According to HSE06 hybrid DFT, orthorhombic LaPS (Pnma, #62) (+1.5% [100] uniaxial strain) has a volume per atom of 23.1 Å3/atom.
According to r2SCAN+rVV10, trigonal IrNi3Cu2 (P-3m1, #164) has a volume per atom of 11.4 Å3/atom.
According to PET-OMat-S (machine-learned potential), CaF2-type nickel disilicide has a volume per atom of 13.3 Å3/atom. Experiment gives it a volume of 13.17 Å³/atom (diffraction).
At the DFT (PBEsol) level, tetragonal ordered Mg0.5Hg0.5GeAs2 (I-4, #82) shows a volume per atom of 24.9 Å3/atom.
At the rVV10 level, monoclinic C7H10O5 (P21, #4) (under an applied pressure of 6 GPa) shows a volume per atom of 7.1 Å3/atom. In experiments on C7H10O5 (P21) at ambient pressure, the volume is 8.64 Å³/atom (293 K, diffraction).
According to DFT-LDA, Kr (P63/mmc) (at 4 GPa) has a volume per atom of 29.4 Å3/atom.
At the r2SCAN meta-GGA level, VNiAs (Pnma) (+1% uniaxial strain along [100]) shows a volume per atom of 12.9 Å3/atom.
According to r2SCAN meta-GGA, monoclinic CoCu6Al7 (P2/m, #10) has a volume per atom of 12.6 Å3/atom.
At the PET-OMat-S (machine-learned potential) level, CdO (Pm-3m) shows a volume per atom of 12.7 Å3/atom. Measurements on CdO (Fm-3m) find a volume of 12.95 Å³/atom (diffraction).
According to r2SCAN meta-GGA, tetragonal Ni2Cu2Al3 (I4mm, #107) ((001) in-plane biaxial strain of +1.2%) has a volume per atom of 12.1 Å3/atom.
At the PET-OMat-S (machine-learned potential) level, orthorhombic Mo2CoB2 (Immm, #71) shows a volume per atom of 10.2 Å3/atom.
According to r2SCAN meta-GGA, orthorhombic NbVO4 (Pmc21, #26) has a volume per atom of 12.2 Å3/atom.
According to DFT (PBEsol), tetragonal Rh4CuAl5 (P4/mmm, #123) ((001) in-plane biaxial strain of -1.2%) has a volume per atom of 12.9 Å3/atom.
According to WC, tetragonal Cs2TiWN4 (I-4, #82) has a volume per atom of 19.8 Å3/atom.
At the SevenNet-l3i5 (machine-learned potential) level, hexagonal nickel nitride ((10-10) in-plane biaxial strain of +1%) shows a volume per atom of 9.9 Å3/atom.
At the HISS+SOC level, fluorite-type AuIn2 ((110) in-plane biaxial strain of +3%) shows a volume per atom of 23.7 Å3/atom. In the lab, unstrained AuIn2 (Fm-3m) shows a volume of 22.91 Å³/atom (diffraction).